YMnCo in Imma, #74, (001) plane strained biaxially by +1% by DFT (PBEsol) -> longest distance from Co to its first shell of neighbours 3.008 Å, strain normal to the (001) plane -1.054 %
In3AlP4 in Cm, #8, uniaxial [001] strain of -0.8% by DFT (r2SCAN) -> energy relative to the unstrained cell 0.501 meV/atom, uniaxial stress, positive in tension -0.810 GPa
CdMnSe2 in I41/amd, #141 by DFT (PBEsol) (remark: doubtful: it includes the strain energy of another functional's geometry) -> formation energy -0.39 eV per atom
La2FeAlO6 in P4/mmm, at 3 GPa by DFT (PBE) -> change in volume -1.501 %
Cs2MnCo2O4 in Cc, #9 by DFT (r2SCAN) -> net magnetic moment 0.00 μB per atom
B3Al5N8 in Pm, #6 by DFT (r2SCAN) -> lowest optical phonon at the zone centre (negative if imaginary) 128.3 cm⁻¹, mean electronic relative permittivity 4.514, long-wavelength refractive index (mean over directions) 2.125
BaYMn2O5 in P4/nmm, #129 by PBE+U -> net magnetic moment 0.00 μB per atom [experiment: saturation moment per atom 0.1056 μB (powder, magnetization)]
WCu in P4/mmm, #123 by DFT (PBEsol) -> volume 13.6 Å³ per atom